Calculated properties

Crystal & Symmetry & System & Theory & Remark & Result & experiment \\
\hline
Sc3C2 & R-3m & on the lattice of Sc3N2 & HSE06 & - & density of states within about 0.2 eV of the Fermi energy 0.268 states/eV per atom & - \\
trigonal RbMoTeO$_{6}$ & #149 & - & PBEsol & - & density of states within about 0.2 eV of the Fermi energy 0.194 states/eV per atom & - \\
rhombohedral LaZnGa$_{2}$ & #166 & constrained to the LaAuGa$_{2}$ lattice & r²SCAN & - & lowest q = 0 optical phonon frequency ν$_{opt}$ (minus sign if imaginary) 75.84 cm⁻¹; ab-plane electron-phonon resistivity at 300 K 31.85 micro-ohm cm; phonon-limited electrical resistivity ρ$_{c}$ at 300 K 38.38 micro-ohm cm; electron-phonon coupling parameter 0.480; 300 K electron mean free path 6.907 nm & - \\
GaAl4N5 & I-4 & - & r²SCAN & - & highest Gamma-point phonon wavenumber of the calculated cell 736.2 cm⁻¹ & - \\
MgSe & R3m & - & mBJ & - & calculated electronic band gap 4.06 eV & MgSe (zinc blende, F-43m): band gap 4.05 eV (300 K) \\
Ca2MgN6C6O6 & R-3 & - & r²SCAN & - & static relative permittivity 10.4 & - \\
trigonal Mg$_{3}$Cu$_{3}$S$_{4}$Te$_{2}$ & #156 & - & MACE-MPA-0 (machine-learned potential) & - & lowest q = 0 optical phonon frequency ν$_{opt}$ (minus sign if imaginary) 17.01 cm⁻¹ & - \\
ZrAl3-type Pd$_{3}$In & #139 & - & optB86b-vdW & - & mean atomic volume 16.0 Å³ per atom & - \\
hexagonal CuS & #186 & biaxially strained by +1.2% in the (0001) plane & r2SCAN+D3(BJ)-ATM & - & mean atomic volume 17.2 Å³ per atom & unstrained CuS (P63/mmc): volume 17.01 Å³/atom (diffraction) \\
hexagonal YHf$_{2}$Al$_{6}$ & #191 & - & LDA & - & formation enthalpy -0.41 eV/atom & - \\
rhombohedral CdHgZn$_{2}$S$_{4}$ & #160 & - & PBEsol & - & formation enthalpy -0.59 eV/atom & - \\
CsK3Ag2As2 & Pm & - & HLE16 & doubtful & m$_{h}$* (harmonic average over directions) 5.207 m_0 & - \\
rhombohedral In$_{4}$GaP$_{2}$Sb$_{3}$ & #160 & - & r²SCAN & - & lowest q = 0 optical phonon frequency ν$_{opt}$ (minus sign if imaginary) 28.06 cm⁻¹ & - \\
zinc-blende SiGe & F-43m & +0.5% uniaxial strain along [110] & r²SCAN & - & mean atomic volume 21.4 Å³ per atom & - \\
LaCoBN & P4/nmm & - & MACE-MPA-0 (machine-learned potential) & - & G$_{VRH}$ 63.18 GPa; Hill Young's modulus E$_{H}$ 165.3 GPa; elastic constant C$_{11}$ 229.8 GPa; elastic constant C$_{12}$ 124.7 GPa; elastic constant C$_{13}$ 94.30 GPa; elastic constant C$_{33}$ 212.6 GPa & - \\
monoclinic TlRbBi$_{2}$S$_{4}$ & #5 & - & r²SCAN & - & lowest q = 0 optical phonon frequency ν$_{opt}$ (minus sign if imaginary) 28.22 cm⁻¹ & - \\
monoclinic AuGeSiP$_{3}$ & #8 & - & r²SCAN & - & density of states within about 0.2 eV of the Fermi energy 0.094 states/eV per atom & - \\
monoclinic LiBO$_{2}$ & #15 & - & RPA@r2SCAN & - & formation enthalpy -2.51 eV/atom & LiBO2 (P21/c): formation enthalpy -2.6409 eV/atom (298.15 K) \\
chalcopyrite AgTlSe$_{2}$ & - & - & PET-OMAD-S (machine-learned potential) & - & lowest q = 0 optical phonon frequency ν$_{opt}$ (minus sign if imaginary) 32.40 cm⁻¹; average lattice thermal conductivity at 300 K 2.423 W m⁻¹ K⁻¹; lattice thermal conductivity perpendicular to the c axis at 300 K 2.382 W m⁻¹ K⁻¹; κ$_{L}$,c(300 K) 2.506 W m⁻¹ K⁻¹; mean κ$_{lat}$ of the monoisotopic crystal at T = 300 K 2.435 W m⁻¹ K⁻¹ & - \\
TiSi3C4 & P-4m2 & at 16 GPa & GFN1-xTB (tight binding) & - & mean atomic volume 10.5 Å³ per atom & - \\
rhombohedral BaSrPdZn & #160 & - & r2SCAN+SOC & - & formation enthalpy -0.47 eV/atom & - \\
trigonal SrCuO$_{6}$I & #149 & +1.5% uniaxial deformation along [1$\bar{1}$00] & r²SCAN & - & highest spin magnetic moment among all atomic sites 1.013 μB & - \\
monoclinic SrGdO$_{4}$ & #8 & - & PBEsol & doubtful: the cells may be in different spin or electronic states, so their differences needn't come from the stated change & total magnetic moment per atom 1.00 Bohr magnetons per atom & - \\
tetragonal V$_{3}$Mo$_{5}$ & #123 & external pressure of 8 GPa & r2SCAN+rVV10 & doubtful: the average over energy may be far from the value at the Fermi level itself, and can even change the other way & density of states within about 0.2 eV of the Fermi energy 0.524 states/eV per atom & - \\